DFT results

WC run on ordered Cd0.6Zn0.4Se in R3m, +1.5% (11-20) biaxial strain finished: calculated band-gap energy = 0.48 eV [experiment: Cd0.6Zn0.4Se (alloy, hexagonal wurtzite, P63mc): band gap = 2.2 eV (film, 300 K, optical transmission)]
DFT (PBE) run on ordered Ge0.25Si0.75 in C2/m finished: calculated band-gap energy = 0.52 eV